DFT results

1. magnesium rhodium cobalt silicide (MgRhCoSi) (No. 216): DFT (PBEsol) C$_{44}$ 86.92 GPa, Poisson's ratio ν$_{H}$ in the Hill approximation 0.319, longitudinal wave speed c$_{L}$ in a polycrystal 6.366 km/s, aggregate shear-wave velocity V$_{S}$ 3.279 km/s, elastic Debye temperature θ$_{D}$ 474.4 K
2. RuCu$_{4}$Al$_{2}$ intermetallic (No. 107): r2SCAN meta-GGA unit-cell parameter a 2.680 Å, lattice constant c 25.05 Å, ρ 7.550 g/cc, average nearest-neighbour interatomic distance 2.544 Å, mean Cu–neighbor distance (12 nearest neighbors) 2.594 Å
3. Ag3NbSe2Te2 (Cmm2), Pb substituting for Ag (site 2 of 2), 1 in 12: r2SCAN meta-GGA total magnetic moment per cell 1 μB, largest atomic spin magnetic moment 0.263 μB
4. Ag$_{2}$GeS$_{3}$ (No. 9): MACE-MPA-0 (machine-learned potential) lowest q = 0 optical phonon frequency ν$_{opt}$ (minus sign if imaginary) 30.74 cm-1
5. tantalum tungsten sulfide (TaW$_{2}$S$_{6}$) (No. 8), P$_{\mathrm{S}}$ defect (site 1 of 6), 1 in 30: MACE-MPA-0 (machine-learned potential) (remark: doubtful: it includes the strain energy of another functional's geometry) substitution energy E$_{sub}$ 1.25 eV
6. VRu3 (P63/mmc): r2SCAN meta-GGA E$_{form}$ -0.12 eV atom⁻¹
7. magnesium nickel oxide (Mg$_{2}$NiO$_{3}$) (No. 164), (11-20) surface plane, 4.5 Å film: r2SCAN+rVV10 VBM depth below vacuum 3.25 eV
8. Co3Ni (Pmmn), (100) surface, 11.9 Å film: optB88-vdW WF 4.88 eV
9. Ta$_{5}$Al$_{3}$ intermetallic (No. 69), Sc$_{\mathrm{Ta}}$ defect (14-fold site), 1 in 20: PET-OMat-S (machine-learned potential) substitution energy E$_{sub}$ 0.42 eV
10. strontium scandium antimonide (SrScSb) (No. 129): DFT (PBEsol) density of states within about 0.2 eV of the Fermi energy 1.320 states/eV per atom, G$_{Hill}$ 26.82 GPa, Young's modulus E in the Hill approximation 66.52 GPa, C$_{11}$ 79.77 GPa, C$_{12}$ 30.28 GPa, C$_{13}$ 25.73 GPa
11. Ga$_{2}$MgSe$_{2}$Te$_{2}$ (No. 1), neutral V$_{\mathrm{Ga}}$ defect (site 1 of 2), 35-atom cell: r2SCAN meta-GGA mean outward NN displacement Δr around the defect -0.463 Å, maximum host-atom displacement 0.969 Å
12. Cu4Hg2Sn2Te7I (Cm), far pair: HSE06 hybrid DFT (remark: doubtful: it includes the strain energy of another functional's geometry) pair association energy (negative favors association) -0.294 eV
13. PtSbSe (110) surface (No. 31), 9.6 Å film: HSE06 hybrid DFT density of states within about 0.2 eV of the Fermi energy 0.297 states/eV per atom
14. Mg15Sb (P-6m2), Ag substituting for Mg (site 2 of 5), 1 in 45: LAK (remark: doubtful: it includes the strain energy of another functional's geometry) substitution energy E$_{sub}$ -0.21 eV
15. Ag$_{4}$CuIn intermetallic (No. 8), neutral V$_{\mathrm{In}}$ defect (13-fold site), 36-atom cell: r2SCAN meta-GGA density of states within about 0.4 eV of the Fermi energy 0.276 states/eV per atom
16. lanthanum zinc aluminum silicide (LaZnAl$_{2}$Si) (No. 107), neutral La$_{\mathrm{Al}}$ defect, 25-atom cell: BEEF-vdW density of states within about 0.4 eV of the Fermi energy 0.493 states/eV per atom
17. ruthenium antimonide (RuSb) (No. 62), (010) surface plane, 9.5 Å film: OFR2 (remark: doubtful: it includes the strain energy of another functional's geometry) specific surface energy 1.66 J m⁻²
18. SnTe5 (P2/m): DFT (PBEsol) compression modulus 45 GPa
19. Cs$_{2}$BrClF$_{2}$ (No. 107), neutral V$_{\mathrm{Br}}$ defect, 30-atom cell, from the pure elements: HSE06 hybrid DFT energy of formation 1.14 eV
20. D024 TiPt3 (P63/mmc), (0001) surface, 4.5 Å film: HSE06 hybrid DFT WF 5.48 eV [measured: TiPt3 (Pm-3m): work function 5.02 eV (single crystal, (111) face, ultraviolet photoelectron spectroscopy)]
21. Ti$_{2}$Ru$_{3}$Ga intermetallic (No. 164), neutral Ti$_{\mathrm{Ga}}$ defect, 36-atom cell, from the pure elements: SOGGA (remark: doubtful: it includes the strain energy of another functional's geometry) energy of formation -0.53 eV
22. Mn5Si3-type Y$_{5}$Si$_{3}$, Pb$_{\mathrm{Si}}$ defect, 1 in 12: optB86b-vdW (remark: doubtful: it includes the strain energy of another functional's geometry) substitution energy E$_{sub}$ 0.67 eV
23. lanthanum indium arsenide (La$_{5}$In$_{2}$As) (No. 140), neutral V$_{\mathrm{La}}$ defect (14-fold site), 32-atom cell: DFT-LDA density of states within about 0.4 eV of the Fermi energy 0.917 states/eV per atom
24. zirconium cobalt germanide (Zr$_{4}$Co$_{7}$Ge$_{6}$) (No. 229), Ag$_{\mathrm{Zr}}$ defect, 1 in 8: vdW-DF-C09 density of states within about 0.4 eV of the Fermi energy 0.524 states/eV per atom